PBEsol predicts that ordered Hf0.5Ti0.5Mn2 in No. 216 has a B0 of 217 GPa.

PBEsol predicts that PbLaO2Br in No. 107 has a cell volume per atom of 21.3 Å³/atom.

PET-OMat-S (machine-learned potential) gives Si3Ge2Sn in Imm2 a cell volume per atom of 23.8 Å³/atom.

MACE-MPA-0 (machine-learned potential) gives beta-tungsten diphosphide (-1% biaxial strain in the (100) plane) (remark: without LO-TO splitting) an ω_max(Γ) of 441 1/cm. In experiments on unstrained WP2 (Cmc21), the highest zone-centre phonon is 550 cm⁻¹ (single crystal, Raman scattering).